revPBE gives a neutral silicon vacancy (VSi) in Li2Si (R-3m, rhombohedral) (calculated in a cell of 24 atoms) a density of states within about 0.4 eV of the Fermi energy of 0.264 states/eV per atom.
PET-OMat-S+D3(BJ) (machine-learned potential) gives a gallium substitutional on zinc (GaZn) (site 1 of 3) in Mg3Zn3S5Se (P3m1, trigonal) (on 1 of 12 sublattice sites) an energy of substitution of 0.86 eV.
r2SCAN predicts that Ga substituting for Sn (site 1 of 2) in AuSn2 (Pbca) (1 in 16) (remark: doubtful: it includes the strain energy of another functional's geometry) has an energy of substitution of 0.13 eV.
PBE gives a (110)-oriented surface of Ca3BN3 (P4/mmm, tetragonal) (d_slab = 7.6 Å) an electron affinity of 2.06 eV.
PBEsol gives GeSi2C2Sn (P3m1) a density of states within about 0.2 eV of the Fermi energy of 0.170 states/eV per atom.
PBE gives a (100)-oriented surface of ZrGa2-type TiAl2 (d_slab = 11.8 Å) a density of states within about 0.2 eV of the Fermi energy of 0.646 states/eV per atom.
HSE06 predicts that a (10-10)-oriented surface of wurtzite boron nitride (d_slab = 11.0 Å) has an ionization potential (IP) of 7.28 eV.
PBEsol gives Ca2Pd2Ge (Fdd2) a V/N of 21.0 Å3/atom.
PBEsol predicts that ordered Zn0.25Cd0.75S0.75Se0.25 (Cm, monoclinic) has a conduction-band effective mass of 0.11 m₀.
rev-vdW-DF2 predicts that Sn2PtSSe5 (Cm) has a unit cell dimension a of 13.84 Å, a lattice parameter b of 3.784 Å, a cell length c of 8.772 Å, a theoretical density of 6.400 g cm⁻³, a mean nearest-neighbour distance of 2.586 Å and a conventional unit-cell parameter β of 103.9 deg.
HSE06@PBE predicts that a (110)-oriented surface of ordered Hf0.5Zr0.5O2 (I4_1/a, tetragonal) (d_slab = 7.1 Å) has an electron affinity of 1.43 eV.
SevenNet-0+D3(BJ) (machine-learned potential) gives a selenium substitutional on phosphorus (SeP) in ordered AlAs0.5P0.5 (P-4m2, tetragonal) (on 1 of 8 sublattice sites) an energy of substitution of -0.30 eV.
r2SCAN predicts that a (10-10)-oriented surface of PdCo2Si6 (P-3m1, trigonal) (d_slab = 13.1 Å) has a surface energy γ of 1.76 J/m2.
PBEsol gives VC (P-6m2) a unit cell dimension a of 2.806 Å, a cell length c of 2.654 Å, a theoretical density of 5.778 g cm⁻³, a mean nearest-neighbour distance of 2.094 Å and a shortest interatomic distance d_min of 2.094 Å. Measurements on VC (Fm-3m) find a density of 5.8 g/cm³ (given as specific gravity).
PBE predicts that a neutral gold vacancy (VAu) in PdAu (R-3m, rhombohedral) (in the palladium-rich limit, using a cell of 32 atoms) (remark: doubtful: it includes the strain energy of another functional's geometry) has a formation enthalpy of 0.88 eV.
PBEsol gives a (010)-oriented surface of CoNi3Si2 (P2_1/m, monoclinic) (d_slab = 3.7 Å) a mean nearest-neighbour distance of 2.310 Å, a slab thickness d between the centres of the outermost atoms of 2.307 Å and a shortest interatomic distance d_min of 2.275 Å.
LDA (VWN) predicts that a 2D slab of 1T-tin diselenide (N = 2 layers) has a theoretical direct gap E_g,dir of 0.790 eV. In the lab, bulk SnSe2 (P-3m1) shows a smallest direct gap of 1.62 eV (optical measurement).
PBEsol predicts that a neutral manganese vacancy (VMn) in Be2MnCo (Fm-3m, cubic) (calculated in a cell of 32 atoms) has a mean outward NN displacement Δr around the defect of -0.186 Å and a maximum displacement of a host atom from its unrelaxed position of 0.186 Å.
PBE gives D019 WCo3 a V/N of 11.6 Å3/atom. Measurements on WCo3 (P63/mmc) find a volume of 11.69 Å³/atom (diffraction).
r²SCAN+D3(BJ) predicts that a sheet of BiSbSeTe2 (P2/m) (1 layer) has a formation energy from the elements of -0.21 eV per atom.
PET-OMAD-S+D3(BJ) (machine-learned potential) predicts that HfZr2SSe5 (Cm, monoclinic) has a V/N of 22.2 Å3/atom.
AM05 predicts that a fluorine substitutional on oxygen (FO) (site 1 of 4) in WTiRu2O8 (Cmm2, orthorhombic) (x_F = 12.5%) (remark: doubtful: the average over energy may be far from the value at the Fermi level itself, and can even change the other way) has a density of states within about 0.4 eV of the Fermi energy of 0.325 states/eV per atom.
LDA predicts that a tellurium substitutional on sulfur (TeS) (site 3 of 4) in NbW3S8 (Pmm2, orthorhombic) (on 1 of 16 sublattice sites) has a density of states within about 0.4 eV of the Fermi energy of 0.250 states/eV per atom.
PBEsol predicts that BaNi2As2 (C2/m, monoclinic) has a V/N of 19.5 Å3/atom.
MACE-MPA-0 (machine-learned potential) predicts that ordered NaPt2Se1.5S1.5 (Cm, monoclinic) has a V/N of 22.1 Å3/atom.
PET-OMat-S (machine-learned potential) predicts that SrNi2As2 (I4/mmm, tetragonal) has a V/N of 17.9 Å3/atom.
PET-MAD-S 1.6 (machine-learned potential) predicts that a (11-20)-oriented surface of Ru2N (R-3m, rhombohedral) (d_slab = 5.5 Å) has a surface energy γ of 1.32 J/m2.
MACE-MPA-0 (machine-learned potential) predicts that Mo substituting for Nb in AlB2-type NbB2 (P6/mmm) (1 in 8) has an energy of substitution of 1.44 eV.
revPBE gives a neutral tellurium-on-antimony antisite defect (TeSb) in a sheet of antimony(III) telluride (calculated in a cell of 35 atoms) a workfunction of 3.92 eV.
PBE gives O substituting for C in Na5C3N6 (Im-3m) (1 in 6) (remark: doubtful) a density of states within about 0.4 eV of the Fermi energy of 0.330 states/eV per atom.
PBEsol gives a phosphorus substitutional on selenium (PSe) in a sheet of molybdenum diselenide (x_P = 7.14%) an electron affinity of 5.22 eV.
PW91 gives a (110)-cut slab of CoTi (thickness: approx. 8 Å) a density of states within about 0.2 eV of the Fermi energy of 0.852 states/eV per atom.